MACE-MPA-0 (machine-learned potential) run on TaNi₆Cd (space group P4/mmm, #123) (remark: without LO-TO splitting) finished: top zone-centre optical mode = 243 1/cm
DFT (r2SCAN) run on chalcopyrite CuAlSe₂, -2% biaxial strain in the (100) plane (remark: without LO-TO splitting) finished: top zone-centre optical mode = 370 1/cm
DFT-PBEsol run on Ga₄C₃ (space group R3̄m, #166), -1.6% biaxial strain in the (0001) plane (remark: without LO-TO splitting) finished: top zone-centre optical mode = 677 1/cm
PET-OMAD-S (machine-learned potential) run on Au₂In₃Sn (space group R3m, #160) (remark: without LO-TO splitting) finished: top zone-centre optical mode = 131 1/cm
BEEF-vdW run on AgGaSe₂ (space group P4̄m2, #115) (remark: without LO-TO splitting) finished: top zone-centre optical mode = 253 1/cm; vs experiment: AgGaSe2 (I-42d): highest zone-centre phonon 252 cm⁻¹ (by infrared spectroscopy)
DFT-PBEsol run on Sn2As2Te5 (space group Cm) (remark: without LO-TO splitting) finished: top zone-centre optical mode = 152 1/cm
DFT (LDA) run on SrNiCl₆ (space group R3̄m, #166) (remark: without LO-TO splitting) finished: top zone-centre optical mode = 347 1/cm
hybrid DFT (HSE06) run on CaIr₂Al₃ (space group P4/mmm, #123) (remark: without LO-TO splitting) finished: top zone-centre optical mode = 423 1/cm